GaAlO3 (R3m), +0.8% biaxial strain in the (11-20) plane by WC → theoretical smallest direct gap 2.882 eV [lab value: GaAlO3 (alloy, R-3c): band gap = 6.45 eV (film, XPS energy-loss onset)]
HfWO5 (Pc) by DFT (PBE) → volume 14.2 Å³ per atom
ordered Sc0.25In0.5Ga0.25N (Cmmm, No. 65), under biaxial strain of -1.2% in the (001) plane by CHGNet 0.3.0+D3(BJ) (machine-learned potential) → energy relative to the unstrained cell 2.341 meV/atom, mean in-plane stress, positive in tension -2.935 GPa
TaTiC2 (R-3m, No. 166), constrained to the WTiC2 lattice by DFT-LDA → density of states within about 0.2 eV of the Fermi level 0.278 states/eV per atom, mean Fermi velocity 7.030 10⁵ m/s
In2TeP (R-3m) by r2SCAN meta-GGA → formation energy -0.27 eV per atom
rock-salt ScN (Fm-3m, No. 225), biaxially strained by +3% in the (001) plane, cell otherwise fixed by DFT (PBEsol) (remark: without LO-TO splitting) → highest zone-center phonon frequency 311 cm⁻¹ [lab value: ScN (Fm-3m): highest zone-centre phonon = 340.7 cm⁻¹ (film, spectroscopic ellipsometry)]
BN (P-6m2) by GLLB-SC → theoretical band gap 7.24 eV [lab value: optical gap = 6.04 eV (deep-UV cryogenic micro-photoluminescence of the exciton)]
SrPbCl4 (R-3m, No. 166), uniaxially strained by +1.5% along [11-20] by DFT (PBE) → volume 29.3 Å³ per atom
ordered Si0.5Sn0.5 (P63/mmc, No. 194) by DFT (PBEsol) → bulk modulus 62 GPa
HgSnSb2Te5 (P3m1) by HSE06 hybrid DFT → theoretical band gap 0.00 eV
Th2SbN2 (I4/mmm, No. 139), at 2 GPa by r2SCAN meta-GGA → theoretical band gap 0.00 eV
HfSnPtSe6 (P3m1, No. 156), ε = +2% along [1-100], all other strain components zero by r2SCAN meta-GGA (remark: doubtful: the gap is so narrow that the bands may be crossed or inverted) → theoretical smallest direct gap 1.027 eV
ordered Mg0.8Zn0.2O (I4/mmm, No. 139) by DFT (PBEsol) → lattice constant a 2.990 Å, lattice constant c 21.12 Å, density 4.269 g/cm³, mean distance to the nearest neighbour 2.103 Å
ordered W0.5Mo0.5O3 (P4/mmm, No. 123), P4/mmm configuration, 67% heteroatomic pairs by DFT (PBE) → energy relative to the Fm-3m order -0.381 meV/atom
WMoSe4 (Pmmn), +1% uniaxial strain along [010], other dimensions held by PBE+D3(BJ) → theoretical band gap 0.85 eV [lab value: Mo0.5W0.5Se2 (monolayer, P63/mmc): optical gap = 1.65 eV (monolayer, 12 K, photoluminescence)]
ordered CdSe0.8Te0.2 (I-4m2, No. 119) by PBE0 → theoretical smallest direct gap 2.014 eV [lab value: CdSe0.8Te0.2 (alloy, P63mc): band gap = 1.56 eV (film, optical absorption)]
Cd3SeTe2 (P-3m1, No. 164), at 3 GPa by DFT (PBEsol) → change in volume -4.339 %
TiHfCN (P4/mmm, No. 123), biaxially strained by +2% in the (001) plane, cell otherwise fixed by PET-MAD-S 1.6 (machine-learned potential) (remark: without LO-TO splitting) → highest zone-center phonon frequency 632 cm⁻¹
rhombohedral BiAlO3 by DFT (PBEsol) → volume 11.1 Å³ per atom
KTaS3 (R3c, No. 161) by DFT (PBE) → density 4.464 g/cm³, mean distance to the nearest neighbour 2.484 Å, lattice constant a 6.910 Å, lattice constant c 17.07 Å, mean distance from the K site to its 6 nearest neighbours 3.311 Å
CdAlTlTe4 (I-4), on the lattice of CdAlInTe4 by r2SCAN meta-GGA → mean electron effective mass 0.36 electron masses
ZrVC2 (P4/mmm, No. 123) by SevenNet-l3i5 (machine-learned potential) → shear modulus (Hill average) 154.7 GPa, Young's modulus (Hill average) 380.3 GPa, elastic constant C11 450.9 GPa, elastic constant C12 165.4 GPa, elastic constant C13 96.48 GPa, elastic constant C33 488.5 GPa
TiNi (P-6m2), on the lattice of TiCu by DFT (PBEsol) → density of states within about 0.2 eV of the Fermi level 1.640 states/eV per atom, mean Fermi velocity 2.428 10⁵ m/s, largest spin moment on one atom 0.000 μB
wolframite-type ScTaO4 (P2/c) by RPBE (remark: doubtful: it includes the strain energy of another functional's geometry) → formation energy -3.00 eV per atom